Computed values

vdW-DF3-opt2 run on L12 FeNi3 finished: bulk modulus B0 = 210 GPa
HSEsol run on Cs4 Ge1 P4 Se12 in Pca21 finished: theoretical smallest direct band-gap energy Eg,dir = 2.42 eV
PBE+U run on cubic perovskite KNiF3 finished: isotropic shear modulus = 38.3 GPa, polycrystalline elastic modulus E = 97.4 GPa, Poisson's ratio (polycrystalline average) = 0.271, C11 = 132 GPa, C12 = 40.3 GPa, C13 = 40.3 GPa; vs experimental value: shear modulus 45.6 GPa (cubic perovskite, 298 K, Hill average of measured single-crystal elastic constants, ultrasonic pulse), Poisson's ratio 0.273 (cubic perovskite, 298 K, Hill average of measured single-crystal elastic constants, ultrasonic pulse)
HSEsol run on CuSO4·5H2O in P-1 finished: Cu spin magnetic moment ms = 0.80 Bohr magnetons
PBE0 run on D022 TiAl3 in I4/mmm finished: unit-cell parameter a = 3.810 Å, unit cell dimension c = 8.603 Å; vs experimental value: a = 3.85 Å (tI8)
optB86b-vdW run on marcasite-type CrSb2 finished: unit-cell parameter a = 6.006 Å, b-axis lattice constant = 6.863 Å, unit cell dimension c = 3.291 Å; vs experimental value: a = 6.02 Å (γ oP6, on the paper's own axes)
DFT-r2SCAN run on Tl2Hg3Se4 in C2/c finished: crystal cohesive energy = 2.08 eV atom⁻¹
DFT-PBE run on η-TiNi3 finished: mean atomic volume = 12 Å³ per atom; vs experimental value: volume 11.67 Å³/atom (diffraction)
PBE+D3 run on rutile-type NiF2 (remark: D3 may have made this false) finished: bulk modulus B0 = 114 GPa; vs experimental value: bulk modulus 119.7 GPa (single crystal, Voigt-Reuss-Hill average of measured single-crystal constants)
r2SCAN+rVV10 run on huntite-type GdFe3(BO3)4 finished: crystal cohesive energy = 6.37 eV atom⁻¹
B3LYP run on FeSi2 in Cmce finished: theoretical band gap = 1.8 eV; vs experimental value: band gap 0.85 eV (orthorhombic β, 298 K, direct)
PBE0 run on orthopyroxene-type MnGeO3 finished: formation energy from the elements = -1.9 eV atom⁻¹
B3LYP run on fluorite-type SrCl2 finished: bulk modulus B0 = 34 GPa; vs experimental value: bulk modulus 34.3 GPa (195 K, from ultrasonic pulse-echo elastic constants)
AM05 run on cubic BaF2 in Fm-3m finished: bulk modulus B0 = 57 GPa; vs experimental value: bulk modulus 56.4 GPa (300 K)
DFT-PBE run on Cs1 H1 O1 in Cmc21 finished: formation energy from the elements = -1.3 eV atom⁻¹; vs experimental value: Cs1 H1 O1 (Cmcm): formation enthalpy -417.2 kJ/mol (298 K)
BEEF-vdW run on Fe3Si in Fm-3m finished: C33 = 254 GPa, C44 = 143 GPa, C66 = 143 GPa; vs experimental value: C44 135.55 GPa (DO3)
RPBE run on Ce1 Cl1 O4 W1 in Pc finished: theoretical smallest direct band-gap energy Eg,dir = 0.25 eV
optB88-vdW run on hP12-WB2 in P63/mmc finished: bulk modulus B0 = 317 GPa; vs experimental value: bulk modulus 349 GPa (powder, ultrasonic)
BLYP run on Eu1 Os4 Sb12 in Im-3 finished: speed of sound for longitudinal waves = 3.84 km s⁻¹, S-wave velocity VS = 2.14 km s⁻¹, Debye characteristic temperature = 238 K; vs experimental value: Debye temperature 304 K (filled skutterudite, single crystal, calorimetric, with separate Einstein mode)
optB86b-vdW run on SrBi2Nb2O9 in Cmc21 finished: mean atomic volume = 14 Å³ per atom; vs experimental value: volume 13.53 Å³/atom (diffraction)
B3LYP run on monoclinic Ga2O3 finished: isotropic shear modulus = 76.3 GPa, polycrystalline elastic modulus E = 199 GPa, Poisson's ratio (polycrystalline average) = 0.307, C11 = 240 GPa, C12 = 123 GPa, C13 = 122 GPa; vs experimental value: shear modulus 88 GPa (β, 298 K, Voigt average of measured single-crystal stiffnesses), Young's modulus 228 GPa (β, 298 K, Voigt average of measured single-crystal stiffnesses), Poisson's ratio 0.31 (single crystal, resonant ultrasound spectroscopy)
LAK run on rocksalt TiC finished: C33 = 534 GPa, C44 = 190 GPa, C66 = 190 GPa; vs experimental value: C44 175 GPa
revTPSS run on C15 LaAl2 finished: C33 = 151 GPa, C44 = 44.4 GPa, C66 = 44.4 GPa
r2SCAN+rVV10 with independent particles and r2SCAN+rVV10's gap run on orthorhombic CuGeO3, geometry from r2SCAN plus rVV10 nonlocal correlation (remark: at long wavelengths) finished: optical index n = 2.06, optical anisotropy Δn = 0.223